DFT results

Formula & Space group & expt. & Method & Remark & Energy of formation [eV per atom] \\
\hline
BaTi$_5$O$_{11}$ (barium pentatitanate) & P2$_1$/c & - & HSEsol & - & -3.33 \\
GaBr$_3$ (gallium tribromide) & P2$_1$/c & GaBr3 (phase not stated): formation enthalpy = -386.6 kJ/mol (298 K) & RPBE & it relaxed far from the starting structure & -0.89 \\
marcasite-type ruthenium diantimonide & - & formation enthalpy = -50.39 kJ/mol (powder, high-temperature direct synthesis calorimetry) & r2SCAN, corrected for spin-orbit coupling & - & -0.28 \\
YLF (yttrium lithium fluoride) & - & - & DFT (r2SCAN) & - & -4.06 \\
LaTi$_2$Al$_{20}$ & Fd-3m & - & RPBE & - & -0.24 \\
fluorite-type SrCl2 & Fm-3m & formation enthalpy = -828.9 kJ/mol (cubic, 298 K) & DFT (r2SCAN) & - & -2.85 \\
NbNi3 & Pmmn & formation enthalpy = -130 kJ/mol (give or take 0.049, by calorimetry) & optB86b-vdW & - & -0.33 \\
PbTaSe$_2$ & P-6m2 & - & AM05 & - & -0.67 \\
B1 hafnium carbide & - & formation enthalpy = -230.3 kJ/mol (B1, 298 K) & rVV10 & - & -0.86 \\
ErPO$_4$ (erbium phosphate) & I4$_1$/amd & formation enthalpy = -1985 kJ/mol (powder, 298 K, oxide-melt drop solution calorimetry) & BEEF-vdW & - & -3.04 \\
ZnBr$_2$ (zinc bromide) & I4$_1$/acd & formation enthalpy = -78.6 kcal/mol, or -1.14 eV/atom (298 K) & PBE+D3 & - & -0.85 \\
orthorhombic cesium lead bromide & Pnma & - & vdW-DF3-opt2 & it relaxed far from the starting structure & -1.32 \\